crystal & symmetry & case & functional & mean atomic volume [Å³ per atom] & experiment \\
\hline
HfSiO4 & C2/m & - & SevenNet-0 (machine-learned potential) & 12.3 & HfSiO4 (I41/amd): volume = 10.73 Å³/atom (diffraction) \\
Ba₂ZrTiO₆ & Fm3̄m, No. 225 & - & rigid-ion Morse (force field) & 13.7 & - \\
In₂AsSb & R3m, No. 160 & +2% [11̄00] uniaxial strain & MACE-MPA-0 (machine-learned potential) & 33.1 & - \\
RbKAu₂ & Fm3̄m, No. 225 & - & PBEsol & 30.9 & - \\
Ti₂Ni & Fd3̄m, No. 227 & -2.4% [001] uniaxial strain & PET-MAD-S 1.6 (machine-learned potential) & 14.7 & unstrained Ti2Ni (Fd-3m): volume = 14.94 Å³/atom (diffraction) \\
B₆AlSb₇ & Cm, No. 8 & - & PET-OMat-S (machine-learned potential) & 19.8 & - \\
MgZrO₃ & I4/mcm, No. 140 & - & rigid-ion Morse (force field) & 12.9 & - \\
MgGa₂H₈ & P3̄m1, No. 164 & - & LDA & 11.6 & - \\